Computed values

Task: estimate the r2SCAN+rVV10 result for K6 Mg1 Te4 in P6_3mc, No. 186.
Answer: modulus of rigidity 8 GPa and E 20 GPa

Task: estimate the PBEsol+DMFT at 600 K with a fixed double counting, paramagnetic result for Fe1 Mn1 Sn4 in I422, No. 97.
Answer: paramagnetic DMFT band gap 0.0 eV, highest DMFT-calculated instantaneous local moment along the quantization axis 3.15 Bohr magnetons and DMFT long-time local moment along one axis in the paramagnetic state, maximum over sites 2.82 Bohr magnetons

Task: estimate the r²SCAN result for Rb1 Te2 Y1 in P6_3/mmc, No. 194.
Answer: magnetic moment per atom 0.0 μB per atom

Q: What does r2SCAN+rVV10 give for Al6 Ge5 in R-3c, No. 167?
A: The D_calc is 3.97 g/cm³, the energy relative to the most stable decomposition products is 47 meV/atom and the cohesive energy (E_coh) is 3.84 eV/atom.

Q: What does the RPA on formation and cohesion (on r2SCAN's orbitals) give for Li2BaP2 in I4/mmm?
A: The RPA cohesive energy is 3.27 eV/atom and the compound formation energy from RPA total energies is -1.00 eV/atom.

Q: What does r²SCAN give for Ba3Ir4Ga4 in I-43m?
A: The compression modulus is 96 GPa.

Task: estimate the r²SCAN result for Cs2 Hg1 Se4 Sn1 in I-42m, No. 121.
Answer: D_calc 5.45 g/cm³, energy relative to the most stable decomposition products 15 meV/atom and cohesive energy (E_coh) 2.79 eV/atom

Task: estimate the r²SCAN result for PtCrO4 in I41md.
Answer: ΔEf -1.4 eV/atom

Task: estimate the r2SCAN+rVV10 result for an Al1 As1 Ga2 Se3(2 0 1) slab in Cm, No. 8 (remark: may be polar).
Answer: specific surface energy 0.7 J/m^2

Q: What does r²SCAN give for MgSb2(PO4)2(OH)2 in P1?
A: The ΔEf is -1.9 eV/atom.

Q: What does r²SCAN give for coesite (silicon dioxide)?
A: The compression modulus is 105 GPa.
Measurements on it find a bulk modulus of 94 GPa (polycrystal).

Q: What does r²SCAN give for Ag1 In3 Sb2 Te2 in Fmm2, No. 42 (no spin)?
A: The atomic volume is 35 Å³/atom.

Q: What does DD-r2SCANH with spin-orbit coupling give for LiCd2InTe4 in I-42m?
A: The calculated energy gap is 2.1 eV.

Task: estimate the r²SCAN result for Mn2 Sc1 in Cmcm, No. 63.
Answer: energy released on N2 uptake 8.09 eV per molecule and first-step gravimetric N2 capacity 4.3 %

Q: What does r²SCAN give for the (10-1) surface of Li3Ni4SbO8 in C2/m?
A: The ionization potential (IP) is 4.9 eV.

Q: What does the RPA on formation and cohesion (on r2SCAN's orbitals) give for BiInS2 in P21/m?
A: The RPA cohesive energy is 3.14 eV/atom.

Task: estimate the r2SCAN+rVV10 result for Ag3 K2 P2 Rb1 in R-3m, No. 166.
Answer: atomic volume 26 Å³/atom

Task: estimate the r²SCAN result for an As4 Eu3 Pd3 Zn1(1 1 1) slab in Pmmm, No. 47.
Answer: specific surface energy 0.8 J/m^2

Q: What does r²SCAN give for B6 Fe2 Pr5 in R-3m, No. 166?
A: The ΔEf is -0.3 eV/atom.

Q: What does AFQMC on cohesion (against r2SCAN+rVV10) give for BeTe in F-43m?
A: The auxiliary-field quantum Monte Carlo correction to the cohesive energy is -0.16 eV/atom.

Task: estimate the HSE result for Mg2 N2 Sr1 in P-3m1, No. 164.
Answer: calculated smallest direct band-gap energy Eg,dir 2.91 eV

Q: What does r²SCAN give for Mg2 O4 Zr1 in P4_322, No. 95?
A: The compression modulus is 144 GPa.

Task: estimate the r²SCAN result for CuBe2GaSe4 in I-4.
Answer: compression modulus 75 GPa

Q: What does r²SCAN give for Al2 Ca1 Pt3 in P6/mmm, No. 191?
A: The modulus of rigidity is 81 GPa and the E is 206 GPa.